DFT results

When tetragonal Be₂Nb₂Ta (space group P4/mbm) is calculated with DFT (r2SCAN), the density is 8.99 g/cm³, the energy above competing phases is -6 meV/atom, the cohesive energy is 5.86 eV/atom and the states at Fermi level is 0.84 per eV per atom.
When monoclinic SnAu₂ZnTe₃S (space group Cc) is calculated with r2SCAN+rVV10, the net moment is 0.00 μB per atom.
When monoclinic VSe₅ (space group C2/m) is calculated with r2SCAN+rVV10, the energy of formation is -0.22 eV per atom.
We ran the study of doping limits (r2SCAN+rVV10, against HSE06's band edges) on trigonal Ga₂Mg₂Se₂S₃ (space group P3̄m1) and found that its n-type doping limit below the conduction-band bottom is 0.22 eV and its p-type doping limit above the valence-band top is 0.59 eV.
When the (203̄) monoclinic Tl₇S₅ surface (space group C2/m) is calculated with DFT (r2SCAN), the surface energy is 0.11 J/m².
Measurements on Nb2O5 (phase not stated) find a formation enthalpy of -463.2 kcal/mol (298 K). When orthorhombic Nb₂O₅ (space group Cmcm) is calculated with hybrid DFT (HSE06), the energy of formation is -2.70 eV per atom.
When Tb5CoBi2 (space group Pnma) is calculated with DFT (r2SCAN), the density is 9.56 g/cm³, the energy above competing phases is -23 meV/atom and the states at Fermi level is 0.56 per eV per atom.
Experimentally, CdYCsSe3 (Cmcm) has an optical gap of 2.54 eV (for light along the 11.1 Å axis, at an unstated temperature, by optical absorption, on a single crystal). We ran hybrid DFT (HSE06) on orthorhombic CdYCsSe₃ (space group Cmcm) and found that its calculated least direct gap is 3.10 eV and its calculated band gap with spin-orbit coupling is 2.98 eV.